First-principles data

r²SCAN run on barium iron nickel phosphide Ba2FeNi3P8 (P-4m2, No. 115) finished: mean atomic volume = 18 Å3/atom
r²SCAN run on calcium gold silicide CaAu2Si2 (I4/mmm, No. 139) finished: mean atomic volume = 19 Å3/atom; vs experiment: volume = 18.70 Å³/atom (diffraction)
PBEsol run on intermetallic Mn2Ru2PtNi3 (C2/m, No. 12) finished: mean atomic volume = 12 Å3/atom
r²SCAN run on HfMnIr2Co2Ga2 (P-4m2, No. 115) finished: mean atomic volume = 14 Å3/atom
AM05 run on neptunium phosphide NpP (P6_3/mmc, No. 194) finished: mean atomic volume = 21 Å3/atom
PBEsol run on intermetallic WPd3 (P4/mmm, No. 123) finished: mean atomic volume = 15 Å3/atom
PBEsol run on intermetallic Pd4CuAu (C2/m, No. 12) finished: mean atomic volume = 15 Å3/atom
MACE-MPA-0 (machine-learned potential) run on barium lead aluminum sulfide BaPbAl4S8 (P422, No. 89), biaxially strained by -3% in the (100) plane finished: mean atomic volume = 24 Å3/atom
PET-OMat-S (machine-learned potential) run on HgCd3Se3Te (P3m1) finished: mean atomic volume = 32 Å3/atom
PBEsol run on gold tin antimonide Au2SnSb2 (R-3m, No. 166), biaxially strained by -3% in the (0001) plane finished: mean atomic volume = 23 Å3/atom
PET-MAD-S 1.6 (machine-learned potential) run on intermetallic Ta4Mo3 (I4/mmm, No. 139), uniaxial [100] strain of +1% finished: mean atomic volume = 17 Å3/atom
GFN1-xTB (tight binding) run on zirconium sulfide ZrS (P4/nmm, No. 129), biaxially strained by +3% in the (110) plane finished: mean atomic volume = 21 Å3/atom; vs experiment: unstrained ZrS (P4/nmm): volume = 19.88 Å³/atom (diffraction)